When Zr4C2TeSe (P-6m2) is calculated with PBEsol, the volume is 17 Å³ per atom.
We ran MS0 on Cs2MnI6 (Fm-3m) and found that its volume is 44 Å³ per atom.
We ran PBEsol on ScNiGa (Imma) and found that its volume is 15 Å³ per atom.
We ran PET-OMAD-S (machine-learned potential) on ordered HfSb0.25As0.25P0.5 (P-6m2) and found that its volume is 19 Å³ per atom.
We ran PET-OMat-S (machine-learned potential) on Y4SnSbSeS (P2/m) and found that its volume is 26 Å³ per atom.
When Ti3Rh6SnGe2 (Immm) is calculated with r2SCAN, the volume is 15 Å³ per atom.
We ran SevenNet-l3i5 (machine-learned potential) on TlInF3 (I4/mmm) and found that its volume is 20 Å³ per atom.
We ran MACE-MPA-0 (machine-learned potential) on ordered SrAl0.5In0.5Bi2 (Pmma) and found that its volume is 31 Å³ per atom.
We ran r2SCAN on Sr2MgS2Br2 (I4/mmm) and found that its volume is 27 Å³ per atom.
When ordered AlAs0.8P0.2 (I-4) is calculated with r2SCAN, the volume is 22 Å³ per atom.
We ran PBEsol on ordered In0.25Al0.75P0.25Sb0.75 (Pm) and found that its volume is 28 Å³ per atom.
We ran WC on La2AgSi2 (C2/m) and found that its volume is 24 Å³ per atom.
When Fe4ZnGa (C2/m) is calculated with MACE-MPA-0 (machine-learned potential), the volume is 13 Å³ per atom.
When Tl4Cr2F2I5Cl (C2/m) is calculated with r2SCAN, the volume is 30 Å³ per atom.
When Pd3V2S8 (P-3m1) is calculated with rVV10, the volume is 23 Å³ per atom.
We ran SevenNet-l3i5 (machine-learned potential) on La2ScZn (P4mm) and found that its volume is 28 Å³ per atom.
When Pd6SnTe2 (I4mm) is calculated with MACE-MPA-0 (machine-learned potential), the volume is 19 Å³ per atom.
When PtF4 (I41md) is calculated with SevenNet-0 (machine-learned potential), the volume is 14 Å³ per atom. When PtF4 (Fdd2) is measured, the volume is 12.71 Å³/atom (293 K, diffraction).
We ran SevenNet-l3i5 (machine-learned potential) on HfTi5In6 (Immm) and found that its volume is 20 Å³ per atom.
When WSeS (Cm) is calculated with rev-vdW-DF2, the volume is 19 Å³ per atom.
We ran PET-OMat-S (machine-learned potential) on Pt2Ge (Pnma) and found that its volume is 16 Å³ per atom.
When ZrTi2C3 (I4/mmm) is calculated with PET-OMat-S (machine-learned potential), the volume is 11 Å³ per atom.
We ran r2SCAN on ordered Sn0.25Si0.25Ge0.5 (Imm2) and found that its volume is 25 Å³ per atom.
When MnCu3O4 (Fmmm) is calculated with r2SCAN, the volume is 11 Å³ per atom.
We ran r2SCAN on ordered AuCu2Mg0.5Zn0.5 (C222) and found that its volume is 14 Å³ per atom.
We ran r2SCAN+rVV10 on Ti4NiPt3Ge4 (P-43m) and found that its volume is 17 Å³ per atom.
We ran r2SCAN on Zr3ON (R3c) and found that its volume is 14 Å³ per atom.
We ran PET-OMAD-S (machine-learned potential) on Mo2AsS2 (P21/m) and found that its volume is 17 Å³ per atom.
When PtPd5 (P-6m2) is calculated with EAM (force field), the volume is 15 Å³ per atom.
We ran r2SCAN on NbRh (P4/mmm) and found that its volume is 16 Å³ per atom. Measurements on it find a volume of 15.38 Å³/atom (diffraction).
We ran r2SCAN on TiRhGe (P63/mmc) and found that its volume is 15 Å³ per atom.
When ordered Hf2In0.75Ga0.25C (Imm2) is calculated with PBEsol, the volume is 17 Å³ per atom.